Zr6Zn4InSn (space group I4/mmm, #139)
functional: HSE06
calculated band gap: 0.0 eV

RbLiPtF6 (space group P312, #149)
functional: SevenNet-0 (machine-learned potential)
lowest zone-center optical phonon frequency (negative if imaginary): 59.62 cm⁻¹

CaCdPH (space group P63mc, #186)
functional: PBEsol+D3(BJ)-ATM
bulk modulus: 61 GPa

3R-tungsten disulfide, +1.2% uniaxial strain along [11-20]
functional: GFN1-xTB (tight binding)
remark: doubtful: it relaxed to a cell whose proportions differ from the given one's by over 8%
strain energy: 1.451 meV atom⁻¹
uniaxial tensile stress (negative in compression): 2.237 GPa

Cs2SnZn2Te4 (space group C2/m)
functional: PET-MAD-S 1.6 (machine-learned potential)
lowest zone-center optical phonon frequency (negative if imaginary): 41.12 cm⁻¹

L12 titanium trialuminide, +1.5% shear strain between [110] and [001]
functional: r2SCAN
mean nearest-neighbor separation: 2.782 Å
d_min(Al–first shell): 2.782 Å
first-shell Al bond distance (max.): 2.812 Å

Zn2In3AlO8 (space group R-3m, #166)
functional: PET-OMAD-S (machine-learned potential)
remark: without LO-TO splitting
highest phonon wavenumber at q = 0 (without LO–TO splitting): 612 cm⁻¹

N (nitrogen) (space group P63/mmc, #194)
functional: MACE-MPA-0+D3(BJ) (machine-learned potential)
lowest zone-center optical phonon frequency (negative if imaginary): -46.17 cm⁻¹

TlGaSSe (space group R3m, #160)
functional: r2SCAN+D4
formation energy from the elements: -0.5 eV atom⁻¹

HfZr2N3 (space group P-6m2, #187), on the lattice of HfNb2N3
functional: PBEsol
near-Fermi-level density of states (DOS, window half-width ≈ 0.4 eV): 0.296 states/eV per atom

CsNbCl6 (cesium hexachloroniobate(V)) (space group R-3m, #166)
functional: DD-r2SCANH
calculated band gap: 4.7 eV

Y3Sb2Se (space group C2/m)
functional: PBEsol
calculated band gap: 0.0 eV

In6AlN6Sb (space group R3m, #160)
functional: MACE-MPA-0 (machine-learned potential)
lowest zone-center optical phonon frequency (negative if imaginary): 20.98 cm⁻¹

TlSe-type KInS2 (space group I4/mcm, #140)
functional: r2SCAN
me*: 0.31 m0

RbCuCl2 (space group P4/nmm, #129)
functional: r2SCAN
remark: without LO-TO splitting
highest phonon wavenumber at q = 0 (without LO–TO splitting): 253 cm⁻¹

Ti2SbP (space group P63/mmc, #194)
functional: SCAN+rVV10
average volume per atom: 18 Å³/atom

ZnSe (space group P42/mnm)
functional: LDA
formation energy from the elements: -0.6 eV atom⁻¹
lab value: ZnSe (F-43m): formation enthalpy = -159.1 kJ/mol (298 K)

Th4N4BrCl3 (space group I4mm, #107)
functional: r2SCAN
ε∞ (isotropic average): 5.518
zero-frequency electronic refractive index (directional average): 2.349
optical anisotropy Δn (ne − no): -0.185

HfRuIrAl (space group F-43m, #216), +2% uniaxial strain along [111], other dimensions held
functional: PBEsol
remark: without LO-TO splitting
highest phonon wavenumber at q = 0 (without LO–TO splitting): 279 cm⁻¹

Ga3AlN3P (space group R3m)
functional: PBEsol+SOC
remark: doubtful: the gap is so narrow that the bands may be inverted
harmonic mean of the directional hole effective masses: 0.391 m0

Ca2PdZnP2 (space group P-6m2)
functional: MACE-MPA-0 (machine-learned potential)
lowest zone-center optical phonon frequency (negative if imaginary): 67.48 cm⁻¹

CsRb2P (space group Fm-3m, #225)
functional: r2SCAN
average volume per atom: 37 Å³/atom

SrCaSn2O6 (space group Imm2, #44)
functional: r2SCAN
average volume per atom: 13 Å³/atom

TiAl3-type VPd3
functional: LDA
average volume per atom: 14 Å³/atom
lab value: volume = 14.34 Å³/atom (diffraction)

Zn2Ag2Al (space group I4/mmm, #139)
functional: PBEsol
lowest zone-center optical phonon frequency (negative if imaginary): 60.69 cm⁻¹
basal-plane ρe-ph at 300 K: 5.043 μΩ-cm
phonon resistivity ρph parallel to c at T = 300 K: 6.370 μΩ-cm
electron-phonon coupling constant λ: 0.385
electronic mean free path at T = 300 K: 16.74 nm

NiPt3Si8 (space group Pm-3m)
functional: r2SCAN+rVV10
near-Fermi-level density of states (DOS, window half-width ≈ 0.4 eV): 0.279 states/eV per atom

VTaNbC3 (space group P-3m1, #164)
functional: r2SCAN
average volume per atom: 10 Å³/atom

wurtzite-derived Mg2SbN3 (space group Cmc21), -2.4% uniaxial strain along [001]
functional: PBEsol
remark: without LO-TO splitting
highest phonon wavenumber at q = 0 (without LO–TO splitting): 738 cm⁻¹

RbBa2TlI6 (space group R3, #146)
functional: r2SCAN+SOC
formation energy from the elements: -1.8 eV atom⁻¹

CaAuCu (space group Imm2, #44)
functional: HSE03
average volume per atom: 21 Å³/atom

CuNCO (space group Cmcm, #63)
functional: SCAN+rVV10
formation energy from the elements: 0.3 eV atom⁻¹

BeMgCd2Te2Se2 (space group Cmm2, #35)
functional: PBEsol+D3
remark: doubtful: it includes the strain energy of another functional's geometry
enthalpy of mixing ΔH_mix from the P-42m end members BeMgCd2Te4 and BeMgCd2Se4: 20.14 meV atom⁻¹